Sn<sub>4</sub>FeMn (I422, no. 97), Cr<sub>Mn</sub>, 1 out of 4
functional: PBEsol
density of states within about 0.4 eV of the Fermi level: 0.624 states/eV per atom
spin polarisation near the Fermi level: -27.96 %
net spin moment of the cell: 13.59 μB
largest spin moment on one atom: 2.206 μB

V<sub>2</sub>Ti (Fd-3m, no. 227), Nb<sub>Ti</sub>, 1 out of 8
functional: PET-OMAD-S (machine-learned potential)
substitution energy: -0.17 eV

(100) AlIn<sub>2</sub>Sb<sub>3</sub> surface (Pmmn, no. 59), 7.5 Å thick layer
functional: HSE06
density of states within about 0.2 eV of the Fermi level: 0.326 states/eV per atom

chalcopyrite cadmium germanium phosphide (I-42d, no. 122)
functional: r2SCAN
volume: 22.5 Å³ per atom
experimental value: volume = 22.15 Å³/atom (diffraction)

YGaSe2 (R3m)
functional: PBEsol
volume: 24.8 Å³ per atom

(11-20) hexagonal lanthanum oxysulfide surface (P-3m1, no. 164), 4.0 Å thick layer
functional: HSE06@PBE
computed band gap: 3.91 eV

MoWTaP<sub>3</sub> (P-6m2, no. 187), Ag<sub>Mo</sub>, 1 out of 6
functional: HSE06
density of states within about 0.4 eV of the Fermi level: 0.325 states/eV per atom

La2TiIr4P3 (P-4m2), neutral Ti-on-Ir antisite (site 3 of 3), 30-atom cell, from the pure elements
functional: r2SCAN
formation energy: 3.07 eV

iron platinum (FePt) (C2/m, no. 12), (100) slab, 8.6 Å thick layer
functional: PBEsol
magnetic moment: 1.67 μB per atom

PtSn<sub>2</sub>VSe<sub>8</sub> (P2/m, no. 10)
functional: HSE06+D3(BJ)
largest spin moment on one atom: 1.872 μB

ZnYPS, ultrathin sheet
functional: HSE06
ionization energy: 6.70 eV

Sc<sub>4</sub>CSe<sub>3</sub> (I4/mmm, no. 139)
functional: PET-OMat-S (machine-learned potential)
volume: 19.0 Å³ per atom

strontium zinc oxide (SrZnO<sub>2</sub>) (Pnma, no. 62)
functional: rigid-ion Morse (force field)
volume: 13.9 Å³ per atom
experimental value: volume = 13.90 Å³/atom (diffraction)

(110) CaBa<sub>3</sub> surface (P4/mmm, no. 123), 10.1 Å thick layer
functional: optB88-vdW
computed band gap: 0.00 eV

(100) SnSc<sub>3</sub>O surface (P4/mbm, no. 127), 9.2 Å thick layer
functional: optB88-vdW
work function: 2.05 eV

Ga<sub>4</sub>Rh (P-42<sub>1</sub>c, no. 114)
functional: PBEsol
volume: 16.0 Å³ per atom